| formula | symmetry | system | functional | remark | result | observed |
|---|---|---|---|---|---|---|
| α-lithium nitridoborate | - | at 5 GPa | HSE06 hybrid DFT | - | theoretical direct band gap 5.311 eV | - |
| Al3PSb2 | P3m1 | at 3 GPa | HSE06 hybrid DFT | - | theoretical direct band gap 1.108 eV | - |
| AgHg2InS4 | I-42m | +3% uniaxial strain along [001], other dimensions held | HSE06 hybrid DFT | - | theoretical direct band gap 0.893 eV; energy difference ΔE with respect to the unstrained lattice 4.885 meV per atom; uniaxial stress (tension positive) 2.037 GPa | - |
| RbSnAlF6 | P1 | - | HSE06 hybrid DFT | - | theoretical direct band gap 6.188 eV; hole effective mass (harmonic mean over directions) 1.998 m_0 | - |
| ZnSr₂O₂Br₂ | C2/m | - | HSE06 hybrid DFT | - | theoretical direct band gap 5.150 eV | - |
| Zn₅OSe₄ | I4̄m2 | - | HSE06 hybrid DFT | - | theoretical direct band gap 1.961 eV | - |
| ZrMgN₂ | I4₁/amd | -1% biaxial strain in the (001) plane | revM11 | - | theoretical direct band gap 6.711 eV | - |
| ordered Sn₀.₅Ge₀.₅Se₀.₅Te₀.₅ | R3m | +3% biaxial strain in the (0001) plane, other dimensions held | mBJ | - | theoretical direct band gap 0.817 eV | - |
| Tl₂ZnCl₂ | I4/mmm | on the lattice of HgTl2Cl2 | HSE06 hybrid DFT | - | theoretical direct band gap 3.007 eV | - |
| BaSiN2 | I-42d | - | GGA-PBEsol | - | theoretical direct band gap 2.445 eV | BaSiN2 (Cmce): optical gap 4.1 eV (roughly, at an unstated temperature) |
| BiNaRbKF₆ | F4̄3m | - | N12-SX | - | theoretical direct band gap 6.562 eV; hole effective mass (harmonic mean over directions) 5.402 m_0 | - |
| Zn₄Cd₃Se₇ | R3m | -2% biaxial strain in the (0001) plane | GGA-PBEsol | - | theoretical direct band gap 0.564 eV | - |
| Li2Tl2STe3 | C2 | +0.5% biaxial strain in the (001) plane | HSE06 hybrid DFT | - | theoretical direct band gap 1.340 eV; energy difference ΔE with respect to the unstrained lattice 0.209 meV per atom; mean biaxial stress (tension positive) 0.216 GPa | - |
| GaAl3N4 | Amm2 | -0.5% biaxial strain in the (001) plane | HSEsol | - | theoretical direct band gap 4.418 eV | Al0.75Ga0.25N (alloy, wurtzite, P63mc): band gap 5.25 eV (film, 300 K, deep-UV photoluminescence) |
| ferroelectric sodium nitrite | - | - | DFT-LDA | - | theoretical direct band gap 2.377 eV | optical gap 3.14 eV (single crystal, 298 K, approximate, optical absorption edge) |
| CdGaAsSe | R3m | on the lattice of CdGaAsS | GW (G₀W₀@r²SCAN) | - | theoretical direct band gap 1.587 eV | - |
| Au3CuCl4 | I-42m | - | HSE06 hybrid DFT | - | theoretical direct band gap 0.931 eV; hole effective mass (harmonic mean over directions) 0.693 m_0 | - |
| SnPb₃S₄ | C2/m | +1.5% biaxial strain in the (001) plane, other dimensions held | HSE06 hybrid DFT | - | theoretical direct band gap 0.716 eV | - |
| CdSiN₂ | I4̄m2 | - | HSE06 hybrid DFT | doubtful | theoretical direct band gap 1.722 eV | - |
| SnSr₂Te₃Se | Ama2 | - | r²SCAN+rVV10 | - | theoretical direct band gap 1.581 eV | - |
| LuTeCl | P4/nmm | on the lattice of CeTeCl | r2SCAN meta-GGA | - | theoretical direct band gap 1.376 eV | - |
| Cu₂TeBr₆ | R3̄ | +1.2% uniaxial strain along [1-100] | M05 | - | theoretical direct band gap 3.642 eV | - |
| Al₂InN₃ | I4̄m2 | -0.5% biaxial strain in the (001) plane | HSE06 hybrid DFT | - | theoretical direct band gap 2.953 eV | - |
| BiRb₂IO₆ | Fm3̄m | on the lattice of K2BiIO6 | HSE06 hybrid DFT | doubtful: two programs disagree under PBEsol | theoretical direct band gap 3.326 eV | - |
| HgLaCsBr₆ | P312 | at 1 GPa | rMS-RPBEl | - | theoretical direct band gap 2.394 eV | - |
| Ba2HfS4 | I4/mmm | - | GGA-PBEsol | - | theoretical direct band gap 0.775 eV | - |
| MgCd₂S₃ | P6₃mc | - | HSE06 hybrid DFT | - | theoretical direct band gap 2.688 eV | - |
| ordered ZrS₁.₅Se₀.₅ | C2/m | - | rVV10 | - | theoretical direct band gap 0.750 eV | - |
| ordered Sc₀.₅In₀.₂₅Ga₀.₂₅N | Pm | on the lattice of Sc2InAlN4 | PBE0 | - | theoretical direct band gap 3.573 eV | - |
| In3AlPAs3 | R3m | - | GGA-PBEsol | - | theoretical direct band gap 0.248 eV | - |
| MgSr₅O₆ | C2/m | - | r2SCAN meta-GGA | - | theoretical direct band gap 3.994 eV | - |
| triclinic CaGe₂O₅ | - | - | TASK | - | theoretical direct band gap 4.446 eV | - |